Computed values

## Cu₂In₅Sc [#63]
r2SCAN meta-GGA results
E_form: -0.14 eV atom⁻¹

## CuTe₃Y₄ [#65]
r2SCAN+rVV10 results
volume per atom: 27.9 A^3/atom

## BeCd₃S₄ [#31]
a search for surface states (r2SCAN+rVV10) results
remark: may differ on a face or cut of like energy
calculated surface Eg with a semi-local functional: 2.17 eV

## Ag₂CdS₂Se₂Si(10-1) [#7]
r2SCAN meta-GGA results
surface energy per unit area: 0.34 J/m²

## CdSe₃Zn₂ [#9], Cu substitutional on Cd
r2SCAN+rVV10, against HSE06's band edges results
acceptor transition level relative to the valence band maximum: 1.04 eV
deepest defect energy level (above the VBM or below the CBM, whichever is closer): 1.03 eV

## Co₂Dy₂Ga [#71]
revTPSS results
density: 9.73 g/cm³
electronic density of states at the Fermi level N(EF): 0.65 per eV per atom

## Bi₇NbO₄₈Ru₁₆ [#162]
r2SCAN meta-GGA results
volume per atom: 12.4 A^3/atom

## CrHf₁₅O₃₂ [#1]
r2SCAN meta-GGA results
remark: the magnetic order is undecided
largest atomic magnetic moment: 1.67 μB
saturation magnetic polarisation Js: 0.04 T
energy advantage of parallel spin alignment over the best alternative arrangement: 0.0 meV per magnetic atom

## Ag₅Ca₆Pt(100) [#65]
r2SCAN meta-GGA results
surface energy per unit area: 0.63 J/m²

## HgSSc₃ [#62]
r2SCAN+rVV10 results
G-modulus: 48 GPa
tensile modulus: 122 GPa

## La5Pb3 [P63/mcm], (0001) surface
r2SCAN+rVV10 results
WF: 2.75 eV

## Hf20V20C30F [C2/m], no spin
r2SCAN meta-GGA results
volume per atom: 12.0 A^3/atom

## VW [Cmmm]
r2SCAN meta-GGA results
volume per atom: 14.6 A^3/atom

## Al₇₂La₂₃Pt [#187]
r2SCAN meta-GGA results
net magnetization: 0.00 μB/atom

## Ag₃Ca₃F₁₈GaLa₂ [#1], without spin polarization
PBE0 results
calculated bandgap energy: 5.37 eV

## LaNb₇O₁₂ [#14]
HSE06 hybrid DFT results
net magnetization: 0.00 μB/atom

## La₃P₄Pd₄(001) [#71], sites: 1
RPA, on RPBE's structures results
E_ads(H) from the RPA: -0.53 eV

## Ti3Al7 [Cmmm]
r2SCAN meta-GGA results
calculated bandgap energy: 0.00 eV

## natisite-type Li₂O₅SiV
r2SCAN+U results
volume per atom: 9.9 A^3/atom
experimental value: volume = 9.98 Å³/atom (293 K, diffraction)

## Co2FeSi [Fm-3m], (110) surface
r2SCAN meta-GGA results
molecular H₂ adsorption energy (DFT, r2SCAN): -0.15 eV

## tetragonal MoO₄Sr
DD-RSH-CAM with spin-orbit coupling results
calculated energy by which the lowest direct gap exceeds the band gap with the DD-RSH-CAM functional: 0.00 eV

## Ba3SrTa2O9 [P-3m1]
HSE06 hybrid DFT results
calculated bandgap energy: 4.97 eV

## N₁₂RuTa₁₁ [#155]
r2SCAN meta-GGA results
K0: 349 GPa

## BiS₂ [#12]
r2SCAN meta-GGA results
r2SCAN high-frequency relative permittivity: 11.97